According to r²SCAN, Ba1 Ge2 P2 in P42mc has a cell volume per atom of 25.1 Å3/atom. In the lab, it shows a volume of 24.66 Å³/atom (diffraction). According to r²SCAN, CuPtF6 in P-1 has a cell volume per atom of 12.1 Å3/atom. Experimentally, CuPtF6 (P-1) has a volume of 12.28 Å³/atom (diffraction). At the r²SCAN level, a random mixed crystal of Nb2Al0.25Ga0.75C in P63/mmc shows a cell volume per atom of 14.5 Å3/atom. According to r²SCAN, N3 W1 Y1 in C2/c has a cell volume per atom of 15.2 Å3/atom.